Computed values

Formula & Symmetry & Case & Method & Remark & Result & measured \\
\hline
Ni2In3 & P-3m1 & (0001) surface, 21.5 Å film & DFT (PBE) & - & mean distance to the nearest neighbour 2.661 Å; distance between the film's outermost nuclei 19.87 Å; shortest distance between two atoms 2.636 Å & - \\
HfZr$_2$TiN$_4$ & R3m, #160 & neutral vacancy on the hafnium sublattice, 32 atoms/cell & DFT (PBEsol) & - & mean outward shift of the defect site's first shell of neighbours 0.089 Å; largest shift of a host atom 0.114 Å & - \\
InGaAlSbAs2 & C2 & - & SCAN & doubtful: it includes the strain energy of another functional's geometry & energy of mixing from InGaAlSb3 and InGaAlAs3 in the Imm2 structure 13.54 meV/atom & - \\
chalcopyrite MgSnAs2 & I-42d & (110) surface, 8.7 Å film & PET-OMat-S+D3(BJ) (machine-learned potential) & - & surface energy 0.73 J/m² & - \\
In$_2$GaAlN$_4$ & I$\bar{4}$, #82 & - & DFT (r2SCAN) & - & computed widest gap near the Fermi level 1.343 eV; computed gap between filled and empty levels 1.343 eV & - \\
SrZrAs$_2$ & R$\bar{3}$m, #166 & - & PBE+rVV10L & - & density of states within about 0.4 eV of the Fermi level 0.200 states/eV per atom & - \\
SnMgO$_2$ & P2$_1$/m, #11 & antimony-for-tin substitution, 1 out of 8 & WC & doubtful: the moment doesn't fit the electron count, so bands are partly filled on this k-mesh & net spin moment of the cell 0.554 μB; largest spin moment on one atom 0.103 μB & - \\
Na$_3$AgIn$_2$ & Fd$\bar{3}$m, #227 & lead-for-indium substitution, 1 out of 8 & DFT (PBEsol) & - & density of states within about 0.4 eV of the Fermi level 0.343 states/eV per atom & - \\
ilmenite-type ZnTiO$_3$ & - & (0001)-oriented surface, thickness t = 13.8 Å & DFT (PBEsol) & - & surface energy 0.64 J/m² & - \\
fcc Au & - & (110)-oriented surface, thickness t = 13.0 Å & DFT (PBEsol) & - & work function 5.00 eV & work function 5.37 eV (fcc, (110) face) \\
PbF2 & Fm-3m & Ag substituting for Pb, 1 in 8 & DFT (r2SCAN) & doubtful: it includes the strain energy of another functional's geometry & substitution energy 4.65 eV & - \\
Sr$_2$NbTiO$_6$ & P4/mmm, #123 & neutral vacancy on the oxygen sublattice (next to 1 Nb and 1 Ti), vs. pure elements, 30 atoms/cell & DFT (PBEsol) & - & defect formation energy 6.29 eV & - \\